Calculated properties

| formula | space group | case | theory | remark | calculated E$_{gap}$ [eV] | expt. |
|---|---|---|---|---|---|---|
| KBiZr2O6 | I-42m | at 4.5 GPa | HSE06@PBE | - | 3.71 | - |
| hexagonal Mo1 Se4 W1 | P$\bar{6}$m2 | under biaxial strain of +1.5% in the (0001) plane | GW (G₀W₀@PBE) | doubtful | 1.05 | Mo0.5W0.5Se2 (monolayer, P63/mmc): optical gap 1.65 eV (monolayer, 12 K, photoluminescence) |